Computed values

Crystal  Symmetry  Case  Functional  Mean atomic volume [Å^3/atom]  experiment
Ga4AlP4As  Imm2  -  GFN1-xTB (tight binding)  22.5  -
ScAlN₂  #123  (001) in-plane biaxial strain of +0.8%  N12  9.8  -
tetragonal FeSi₂  -  (001) in-plane biaxial strain of -1.6%  r2SCAN meta-GGA  11.9  unstrained FeSi2 (P4/mmm): volume 12.88 Å³/atom (diffraction)
InSn  #221  -  r²SCAN+SOC  26.9  -
Ga₂Al₂PAs₃  #42  (001) in-plane biaxial strain of -1.5%  DFT (PBEsol)  21.8  -
Ag₂CuAl₃  #65  -  optB88-vdW  15.9  -
La₂YSc  #47  -  rev-vdW-DF2  31.4  -
Li₃AgSr₄As₄  #121  -  r2SCAN meta-GGA  23.7  -